First-principles data

Compound & Space group & Case & experiment & Functional & Remark & Result \\
\hline
vanadium ditelluride (VTe$_2$) & No. 160 & 2D sheet, 4 ML & VTe2 (P-3m1): work function = 4.7 eV (film, 1 layer, (001) face, 300 K, synchrotron photoemission) & rev-vdW-DF2 & - & work function 5.20 eV \\
alpha-tantalum hemicarbide & No. 164 & tantalum-site gadolinium (GdTa), 1-in-18 replacement & - & HISS & - & DOS near E$_F$ (about ±0.4 eV) 0.210 states/eV per atom; spin polarization near the Fermi level -9.99 %; total spin magnetic moment of the cell 7.713 μB; maximum local spin moment 6.931 μB \\
As$_2$Hf$_3$P$_2$Zr$_3$ & No. 8 & - & - & r²SCAN & - & mass density 8.549 g/cm3; avg. NN distance r$_{NN}$ 2.585 Å; unit-cell edge length a 12.21 Å; unit-cell edge length b 3.590 Å; lattice parameter c 9.047 Å; β (conventional cell) 90.03 deg \\
AgBaP & No. 194 & (11$\bar{2}$0) slab, d$_{slab}$ = 4.4 Å & - & SevenNet-l3i5 (machine-learned potential) & - & surface formation energy 0.59 J m⁻² \\
Au6Cu5In & - & (001) film, about 13 Å thick ({110} on the underlying cubic axes) & - & WC & - & DOS near E$_F$ (about ±0.2 eV) 0.278 states/eV per atom \\
BaCo$_2$S$_3$ & No. 63 & sulfur-site arsenic (AsS) (4-fold site), 1-in-12 replacement & - & HSE & doubtful: the run may have ended in a false, metastable or unconverged electronic or spin state & DOS near E$_F$ (about ±0.4 eV) 0.061 states/eV per atom; spin polarization near the Fermi level 38.18 % \\
Ba$_5$Bi$_3$O & No. 69 & - & - & vdW-DF2 & - & DOS near E$_F$ (about ±0.4 eV) 0.277 states/eV per atom \\
Sn$_3$Y$_5$ & No. 193 & - & - & DFT-LDA & - & DOS near E$_F$ (about ±0.4 eV) 0.714 states/eV per atom \\
YSc2InN4 & Imma & (110) surface, 9.2 Å film & - & HSE & - & theoretical electronic band gap 2.28 eV \\
KAgRuCl6 & P312 & neutral He interstitial, 27-atom cell & - & HSE & doubtful: the cells may be in different spin or electronic states, so their differences needn't come from the stated change & theoretical largest gap near E$_F$ 1.232 eV \\
CrGeTa & No. 189 & (10$\bar{1}$0) slab, d$_{slab}$ = 11.6 Å & - & MACE-MPA-0 (machine-learned potential) & - & surface formation energy 2.08 J m⁻² \\
ordered Sn$_{0.25}$Si$_{0.75}$ & No. 12 & - & - & r²SCAN & - & DOS near E$_F$ (about ±0.4 eV) 0.164 states/eV per atom \\
Hg$_3$Se$_2$Te & No. 9 & (0 1 0) slab, d$_{slab}$ = 13.3 Å & - & mBEEF & - & E$_{vac}$ − E$_{VBM}$ 5.44 eV \\
NbSe$_6$Zr$_2$ & - & selenium-site arsenic (AsSe) (next to 1 Nb and 2 Zr) in a sheet, 1-in-18 replacement & - & HSE & - & work function 5.17 eV \\
BaMg2As2 & I4/mmm & (100) surface, 17.2 Å film & - & GGA-PBEsol & - & EA 3.36 eV \\
Hf$_2$MoN$_2$Ti & No. 38 & (0 1 0) slab, d$_{slab}$ = 3.7 Å & - & optB88-vdW & doubtful: it includes the strain energy of another functional's geometry & surface formation energy 2.73 J m⁻² \\
Ti$_3$W & No. 63 & - & - & r2SCAN+SOC & - & formation enthalpy 0.07 eV/atom \\
perovskite lanthanum lutetium oxide & - & lutetium-site titanium (TiLu), 1-in-8 replacement & - & GGA-PBEsol & - & energy of substitution 1.80 eV \\
Ag$_3$Ba$_2$MgZn$_4$ & No. 115 & neutral missing silver atom (VAg) (4-fold site), 30 atoms per supercell & - & r²SCAN & - & mean outward relaxation of the nearest neighbours around the defect 0.104 Å; largest displacement of a host atom 0.266 Å \\
NaCl-type indium monoselenide & - & - & - & HSE & - & DOS near E$_F$ (about ±0.4 eV) 0.391 states/eV per atom \\
Cs$_3$O$_4$Ta & No. 121 & (1 0 0) slab, d$_{slab}$ = 12.2 Å & - & HSE12s & - & theoretical electronic band gap 4.24 eV \\
L12 Ni$_3$Pt & - & nickel-site hafnium (HfNi), 1-in-24 replacement & - & PET-OMat-S (machine-learned potential) & - & energy of substitution -2.05 eV \\
Br$_6$Rb$_2$W & No. 225 & (1 1 1) slab, d$_{slab}$ = 17.9 Å & - & r²SCAN & - & surface formation energy 0.09 J m⁻² \\
C$_3$Si$_2$Ta & No. 119 & (1 0 0) slab, d$_{slab}$ = 6.3 Å & - & r²SCAN & - & EA 4.02 eV \\